| crystal | space group | case | functional | remark | result | expt. |
|---|---|---|---|---|---|---|
| tetragonal LaPd2Sb2 | P4/nmm | (1 0 0) face, 9.4 Å thick layer | r²SCAN | - | work function 4.19 eV | - |
| PdTa2S3Se3 | Cm | neutral Ta vacancy (next to 4 S and 3 Se), 27-atom cell, from the pure elements | PET-OMat-S (machine-learned potential) | doubtful: it includes the strain energy of another functional's geometry | defect formation energy 5.67 eV | - |
| rhombohedral CsAsF6 | R-3 | (11-20) face, 11.1 Å thick layer | HSE06@PBE | - | ionization potential 11.03 eV | - |
| zinc-blende GaP | F-43m | - | PET-OMat-S (machine-learned potential) | - | energy of formation -0.42 eV per atom | formation enthalpy -100.4 kJ/mol, or -0.5203 eV/atom (zincblende, 298.15 K) |
| trigonal Cd2ZnTe3 | P3m1 | (11-20) face, 4.5 Å thick layer | HSE | - | computed smallest direct gap 2.893 eV | - |
| cubic YSn3 | Pm-3m | - | PBEsol+SOC | doubtful: the k-mesh, or the interpolation on it, may be too coarse | density of states within about 0.2 eV of the Fermi level 0.488 states/eV per atom | - |
| CoNiGeSi | Pmn21 | Ga substituting for Co, 25% Ga | GGA-PBEsol | - | lattice constant a 3.456 Å; lattice constant b 5.193 Å; lattice constant c 5.687 Å; mean distance from the doped site to its 10 nearest neighbours 2.603 Å; change in volume per atom 4.410 % | - |
| orthorhombic WRuP2 | Pmn2_1 | (0 1 0) face, 17.4 Å thick layer | GGA-PBEsol | - | surface energy 2.36 J/m² | - |
| trigonal ordered Si0.5Sn0.5 | P3m1 | (11-20) face, 6.4 Å thick hydrogen-passivated film | LDA | doubtful: it includes the strain energy of another functional's geometry | surface energy relative to the bulk and H2 molecules -0.002 J/m² | - |
| hexagonal InS | P-6m2 | neutral V_{In} (site 1 of 2), 32-atom host supercell, In-rich regime | PBEsol+D3(BJ) | doubtful: it includes the strain energy of another functional's geometry | defect formation energy 2.95 eV | - |
| cubic MnPtSb | F-43m | Zn_{Pt}, doped with 12.5% zinc | GGA-PBEsol | - | lattice constant a 6.163 Å; mean distance from the doped site to its 8 nearest neighbours 2.698 Å; change in volume per atom 1.077 % | - |
| hexagonal Mg2ZnO3 | P-6m2 | Cu_{Mg} (site 2 of 3), doped with 25% copper | HSE | doubtful | computed widest gap near the Fermi level 1.631 eV | - |
| Ni2B | I4/mcm | (101) surface, 4.8 Å film | vdW-DF2 | doubtful | density of states within about 0.2 eV of the Fermi level 0.503 states/eV per atom | - |
| vacancy-ordered double perovskite Rb2PtCl6 | - | - | GGA-PBE | - | volume 29.8 Å³ per atom | volume 26.82 Å³/atom (diffraction) |
| orthorhombic MoReS2Te2 | Imm2 | (1 1 0) face, 15.1 Å thick layer | GGA-PBEsol | - | mean distance to the nearest neighbour 2.461 Å; distance between the film's outermost nuclei 14.26 Å; shortest distance between two atoms 2.275 Å | - |
| Au3Ag3Sn2 | P-6m2 | Bi substituting for Sn (site 1 of 2), 16.7% Bi | GGA-PBEsol | doubtful | density of states within about 0.4 eV of the Fermi level 0.318 states/eV per atom | - |
| Ta3Al5 | P4/mmm | - | LDA | - | density of states within about 0.4 eV of the Fermi level 0.445 states/eV per atom | - |
| fluorite-type CoSi2 | - | - | GGA-PBEsol | - | density of states within about 0.4 eV of the Fermi level 0.365 states/eV per atom | - |
| hexagonal TaW2N3 | P-6m2 | neutral V_{N} (next to 6 W), relative to the pure elements, supercell of 24 atoms | GGA-PBE | - | defect formation energy -0.49 eV | - |
| SnBiSbS4 | - | neutral V_{S} (next to 3 Bi) in a sheet, 28-site supercell | LDA | doubtful | ionization potential 5.52 eV | - |
| monoclinic SrAl4O7 | C2/c | neutral V_{Al} (site 2 of 2), 24-site supercell | r²SCAN | - | net spin moment of the cell 3 μB; largest spin moment on one atom 0.699 μB | - |
| CuInSe2 | P-4m2 | neutral Cu interstitial, 32-atom cell, from the pure elements | r²SCAN+D4 | - | defect formation energy 2.01 eV | - |
| fluorite-type LaH2 | Fm-3m | (1 1 0) face, 7.9 Å thick layer | LDA | - | density of states within about 0.2 eV of the Fermi level 0.318 states/eV per atom | - |
| Ca3Ag3As2P | P-6 | - | GGA-PBEsol | - | bulk modulus 73 GPa | - |
| cubic PdRu3 | Pm-3m | (1 1 1) face, 8.7 Å thick layer | GGA-PBEsol | - | computed band gap 0.00 eV | - |
| delta-WN | P-6m2 | (11-20) surface, 10.0 Å film | LDA | - | surface energy 2.30 J/m² | - |
| rhombohedral Al7P4As3 | R3m | neutral V_{As} (site 3 of 3), 42-site supercell | GGA-PBE | - | mean outward shift of the defect site's first shell of neighbours -0.287 Å; largest shift of a host atom 0.387 Å | - |
| cubic Ta3Ni2Si | Fd-3m | neutral V_{Si}, relative to the pure elements, supercell of 24 atoms | MACE-MPA-0 (machine-learned potential) | - | defect formation energy 3.61 eV | - |
| cubic Ni | Fm-3m | Zn_{Ni}, doped with 12.5% zinc | LDA | - | lattice constant a 3.450 Å; mean distance from the doped site to its 12 nearest neighbours 2.440 Å; change in volume per atom 2.171 % | - |
| hexagonal HfWN2 | P-6m2 | (11-20) face, 5.5 Å thick layer | LDA | doubtful: it includes the strain energy of another functional's geometry | surface energy 1.26 J/m² | - |
| trigonal CuAl3 | P-3m1 | (10-10) face, 4.8 Å thick layer | PBE+D3(BJ) | doubtful: it includes the strain energy of another functional's geometry | surface energy 1.09 J/m² | - |
| nickeline (NiAs) | P6_3/mmc | (10-10) face, 15.6 Å thick layer | LDA | - | work function 5.11 eV | - |